First-principles data

Bi2 Pb1 Sn1 in P3m1 (under biaxial strain of -0.75% in the (0001) plane) was studied in MS2 (remark: doubtful), where its mean Fermi velocity equals 6.072 10⁵ m/s. Within EAM (force field), α-zirconium (under biaxial strain of +1% in the (10-10) plane) is found to have an energy relative to the unstrained cell of 2.200 meV/atom and a mean in-plane stress, positive in tension of 1.501 GPa. Within GGA-PBEsol, Hf1 O6 Sc2 Sr1 in Imm2 (under biaxial strain of -1.5% in the (001) plane) is found to have a longest distance from Hf to its first shell of neighbours of 2.076 Å and a strain normal to the (001) plane of 1.095 %. As1 Ni1 Te1 in Immm was studied in LAK, where its density of states within about 0.2 eV of the Fermi level equals 0.549 states/eV per atom. Within GGA-PBEsol, WS2 (tungsten disulfide) in Fd-3m is found to have a volume of 16.8 Å³/atom. In the lab, WS2 (R3m) shows a volume of 17.74 Å³/atom (diffraction). Within GGA-PBEsol, Fe2PdPt3Ni2 in Pmmm is found to have a net moment of 1.17 μB/atom. Within PBE+D3(BJ), Hf1 S1 Se1 in P6_3mc is found to have a volume of 22.8 Å³/atom. Cr4 O9 Tl2 in P-3c1 was studied in r²SCAN, where its net moment equals 0.80 μB/atom. Within PET-MAD-S 1.6 (machine-learned potential), As2 Ni4 Zr1 in P4_2/mnm (under biaxial strain of -1% in the (001) plane) is found to have an energy relative to the unstrained cell of 1.712 meV/atom and a mean in-plane stress, positive in tension of -2.112 GPa. Within PBE+U, Co1 O4 Ti1 V1 in Imma is found to have a largest spin moment on one atom of 2.620 μB. Within GGA-PBE, a sheet of GeSnSe4 is found to have a lowest optical phonon at the zone centre (negative if imaginary) of 67.14 cm⁻¹. Within GGA-PBEsol, Bi2TiAlO6 in P4/mmm is found to have an energy of formation of -2.07 eV/atom. corundum-type Mg4Ta2O9 in P-3c1 was studied in r²SCAN+rVV10, where its calculated smallest direct gap equals 4.775 eV. Within PET-OMat-S (machine-learned potential), CsCl-type CoSi in Pm-3m (+3.6% biaxial strain in the (111) plane) is found to have a volume of 11.3 Å³/atom. Within LDA, B5 In3 N8 in Pmm2 (remark: doubtful: it includes the strain energy of another functional's geometry) is found to have an energy of formation of -0.38 eV/atom. CsCl-type AgCd was studied in r²SCAN, where its volume equals 18.8 Å³/atom. Experiment gives it a volume of 18.46 Å³/atom (diffraction). As1 Nb2 P1 in Cm (+2% [100] uniaxial strain, lateral dimensions fixed) was studied in PET-OMAD-S (machine-learned potential), where its energy relative to the unstrained cell equals 4.402 meV/atom and its uniaxial stress, positive in tension equals 4.259 GPa. B1 barium sulfide was studied in r²SCAN, where its lattice constant a equals 6.451 Å, its density equals 4.190 g/cm³ and its mean distance to the nearest neighbour equals 3.226 Å. As measured, it has a = 6.37 Å (rocksalt, 298 K) and a density of 4.25 g/cm³. Within GGA-PBE, Al1 Ga2 N3 in P3m1 (ordered, space group P3m1, 33% unlike pairs) is found to have a volume of 11.4 Å³/atom. Within HSE06@PBE, Nb1 O4 Sb1 in P2_1/c is found to have a calculated band gap of 3.45 eV. Experiment gives Nb1 O4 Sb1 (Pna21) a band gap of 3.1 eV (powder). Within SevenNet-l3i5 (machine-learned potential), Hf2 Mo1 O8 Ti1 in P2/m is found to have a lowest optical phonon at the zone centre (negative if imaginary) of -242.9 cm⁻¹. C1 Re2 Si1 Y1 in Cmcm (+1.5% [100] uniaxial strain) was studied in revPBE, where its density of states within about 0.2 eV of the Fermi level equals 0.429 states/eV per atom. Ge3 Pt4 Si1 in Pm (under biaxial strain of +1% in the (010) plane) was studied in GGA-PBEsol, where its longest distance from Si to its first shell of neighbours equals 2.615 Å and its strain normal to the (010) plane equals -1.222 %. WNb3Se7Te in P3m1 (+1.5% biaxial strain in the (0001) plane) was studied in PBE+D3(BJ), where its energy relative to the unstrained cell equals 4.977 meV/atom and its mean in-plane stress, positive in tension equals 2.593 GPa. FeBr3 (iron(III) bromide) in R-3 was studied in HSE03, where its net moment equals 0.00 μB/atom. Hf2 Mo1 N4 Ti1 in P4mm was studied in GGA-PBE, where its lattice constant a equals 3.137 Å, its lattice constant c equals 8.870 Å, its density equals 10.59 g/cm³ and its mean distance to the nearest neighbour equals 2.126 Å. Within GGA-PBE, Sc8InGaAl2N12 in P-1 (-3% biaxial strain in the (001) plane) is found to have an energy relative to the unstrained cell of 31.74 meV/atom and a mean in-plane stress, positive in tension of -16.22 GPa. hydrophilite (calcium chloride) (+2% biaxial strain parallel to (100), zero out-of-plane strain) was studied in GGA-PBEsol, where its static permittivity equals 7.3. When unstrained CaCl2 (deformed rutile, Pnnm) is measured, the static permittivity is 10.5. S1 Se1 Zn2 in P4/nmm was studied in r²SCAN+rVV10, where its calculated band gap equals 0.00 eV. FeGeSi in Ima2 (spins alternating (001) planes) was studied in GGA-PBE (remark: doubtful: it includes the strain energy of another functional's geometry), where its energy relative to the ferromagnetic start equals -27.82 meV per Fe atom. Ca1 Cd1 F1 P1 in P4/nmm was studied in optB88-vdW, where its bulk modulus equals 63 GPa. Na3Sb (sodium antimonide) in Pmm2 (in the unit cell of Ag3Sb) was studied in GGA-PBE, where its density of states within about 0.2 eV of the Fermi level equals 0.271 states/eV per atom and its mean Fermi velocity equals 7.462 10⁵ m/s.